DFT results

We ran DFT-HSE06 on monoclinic ordered BiSbS1.5Te1.5 (Cm) and found that its calculated smallest direct gap is 0.392 eV. When orthorhombic BiSeCl (Pnma) is calculated with HSE06@PBE, the calculated smallest direct gap is 2.326 eV. When a 2D slab of monoclinic ordered SnS0.5Se1.5 (P2_1/m) (1 layer thick) is calculated with PBE+D3(BJ), the calculated smallest direct gap is 0.859 eV. When the (11-20) surface of wurtzite InAs (P63mc) (4.3 Å film) is calculated with DFT (LDA), the calculated smallest direct gap is 1.742 eV. When InAs (wurtzite, P63mc) is measured, the band gap is 0.48 eV (nanostructure, 10 K, polarized photocurrent spectroscopy). When the tetragonal Cs2SnBrCl5 (100) surface (I4mm) (film 14.8 angstroms in thickness) is calculated with DFT-r2SCAN, the calculated smallest direct gap is 2.811 eV. When rock salt SrTe is calculated with HSE06+D3(BJ), the calculated smallest direct gap is 3.333 eV. When it is measured, the smallest direct gap is 3.6 eV (optical spectroscopy). When a 2D slab of Janus SnSSe (P3m1) (5 layers thick) is calculated with HSE06@PBE, the calculated smallest direct gap is 1.296 eV. When a 2D slab of monoclinic ordered WS0.5Se1.5 (P2_1/m) (1 layer thick) is calculated with HSE06@PBE, the calculated smallest direct gap is 2.186 eV. We ran HSE06@PBE on the wurtzite ZnS (10-10) surface (P6_3mc) (film 6.6 angstroms in thickness) and found that its calculated smallest direct gap is 3.584 eV. Experiment gives bulk ZnS (2H, P63mc) a band gap of 3.91 eV (2 K, gap at Gamma). We ran HSE06@PBE on the (010) surface of In2GaP2As (Imm2) (18.4 Å film) and found that its calculated smallest direct gap is 1.472 eV. We ran HSE06@PBE on monoclinic AlBN2 (Cm) and found that its calculated smallest direct gap is 4.083 eV. When the rhombohedral InGaO3 (0001) surface (R-3) (film 4.7 angstroms in thickness) is calculated with DFT-PBEsol, the calculated smallest direct gap is 1.384 eV. Experiment gives bulk InGaO3 (β-Ga2O3 type, C2/m) a band gap of 3.3 eV (approximate). When InAl2AsSb2 (I-4m2) is calculated with HSE06@PBE, the calculated smallest direct gap is 1.088 eV. When a 2D slab of rhombohedral Bi2Se3 (1 layer thick) is calculated with DFT-HSE06, the calculated smallest direct gap is 1.802 eV. In the lab, Bi2Se3 (tetradymite-type layered, R-3m) shows an optical gap of 0.63 eV (few layers, film, 3 layers, optical absorption). When the rhombohedral CdSiN2 (11-20) surface (R3m) (film 9.4 angstroms in thickness) is calculated with DFT-PBE, the calculated smallest direct gap is 0.432 eV. We ran optB88-vdW on the trigonal In5GaN6 (10-10) surface (P31m) (film 15.6 angstroms in thickness) and found that its calculated smallest direct gap is 0.306 eV.